GdAuIn (P-62m): theory against experiment

Volume. Experiment gives 22.68 Å³/atom (diffraction), 22.73 Å³/atom (diffraction) and 22.71 Å³/atom (diffraction). Calculations give 23.97 Å³/atom with PET-OMat-S (machine-learned potential), 23.28 Å³/atom with DFT-r2SCAN, 23.93 Å³/atom with CHGNet 0.3.0 (machine-learned potential) and 23.82 Å³/atom with DFT-PBE.

Lattice constant a. Experiment gives 7.698 Å (diffraction) and 7.693 Å (Fe2P type, X-ray powder diffraction). Calculations give 7.78 Å with DFT-PBE.

Lattice constant c. Experiment gives 3.991 Å (Fe2P type, X-ray powder diffraction), 3.98 Å (Fe2P type, X-ray powder diffraction) and 3.978 Å (diffraction). Calculations give 4.089 Å with DFT-PBE.